crystal; space group; system; method; remark; result; measured
ordered SrZr₀.₅Ti₀.₅O₃; #38; -; r²SCAN; -; calculated E_gap 3.21 eV; -
ZnTe; P63mc; -; revPBE+D3; -; hole conductivity effective mass (directional harmonic mean) 0.240 m_e; ZnTe (zincblende, F-43m): hole mass 0.65 m_e
ordered Pb₃CdS₁.₅Se₂.₅; #6; -; PET-OMAD-S (machine-learned potential); without LO-TO splitting; highest phonon wavenumber at q = 0 (without LO–TO splitting) 200 cm^-1; -
Ga₄BiAs₂Sb; #25; -; PET-OMat-S (machine-learned potential); -; "Voigt–Reuss–Hill shear modulus 29.12 GPa; Young's modulus E in the Hill approximation 72.18 GPa; Voigt-Reuss-Hill Poisson ratio ν_VRH 0.239; vL (polycrystal) 3.863 km/s; polycrystalline transverse sound velocity 2.261 km/s; Debye temperature from elastic constants 246.8 K"; -
HfPtS₄; #10; -; LDA; -; hole conductivity effective mass (directional harmonic mean) 0.584 m_e; -
3C-aluminium nitride; -; -1.6% equibiaxial strain in (001); r²SCAN; without LO-TO splitting; highest phonon wavenumber at q = 0 (without LO–TO splitting) 688 cm^-1; AlN (F-43m): highest zone-centre phonon 646 cm⁻¹ (film, infrared spectroscopic ellipsometry)
Sr₃ZrHfTiO₉; #38; +0.75% equibiaxial strain in (100); LDA; -; calculated E_gap 2.53 eV; -
Y₂VPO₈; #119; -1% equibiaxial strain in (001); r²SCAN; -; "total energy per atom referenced to zero strain 2.179 meV per atom; mean in-plane stress σ∥ (positive = tensile) -2.676 GPa"; -
WNb; #65; -; PBEsol; -; "density of electronic states g(E) within roughly 0.2 eV on either side of the Fermi level 0.597 states/eV per atom; mean Fermi speed 7.683 10⁵ m/s"; -
lanthanum yttriate; #156; -; PBE; -; hole conductivity effective mass (directional harmonic mean) 1.108 m_e; -
SrCaTi2O6; P4/mmm; -; PBE+U; -; mean atomic volume 12.2 Å³/atom; -
CeOTe; #216; -; PBE; -; hole conductivity effective mass (directional harmonic mean) 1.214 m_e; -
CaCrO3; Pnma; -; r²SCAN; -; magnetization M 0.40 μB per atom; -
Ni₃Sn₂Sb₂; #12; +2% equibiaxial strain in (100); optB88-vdW; -; calculated E_gap 0.00 eV; -
24R-carborundum; -; +1% equibiaxial strain in (0001); PET-OMat-S (machine-learned potential); -; mean atomic volume 10.7 Å³/atom; unstrained SiC (24-layer polytype, R3m): volume 10.37 Å³/atom (diffraction)
Mg2HgZnO4; P4/mmm; -; PBEsol; -; E_f -1.63 eV per atom; -
TiIn₃O₆; #146; -; SevenNet-l3i5 (machine-learned potential); -; bulk elastic modulus 131 GPa; -
LuScTa₂O₈; #8; -2% uniaxial strain parallel to [100]; r²SCAN; -; electron effective mass m* 0.96 m_e; -
InTlAlAs₃; #8; -; PW91; doubtful: it includes the strain energy of another functional's geometry; E_f -0.20 eV per atom; -
HfZr₂S₅Se; #156; +4.5% [11̄00]/[112̄0] shear strain; HSE06@PBE; -; calculated E_gap 0.95 eV; -
SrCaZr2O6; P4/mmm; -; TPSS; doubtful: it includes the strain energy of another functional's geometry; E_f -3.26 eV per atom; -
CsPbBr3; Amm2; -; LDA; doubtful: it includes the strain energy of another functional's geometry; relative energy vs. the Pm3̄m polymorph -27.43 meV per atom; -
SnMoS₃Se; #156; -; rev-vdW-DF2; -; mean atomic volume 21.0 Å³/atom; -
NaAu₅; #191; -; PBEsol; -; N(EF) 0.233 states/eV per atom; -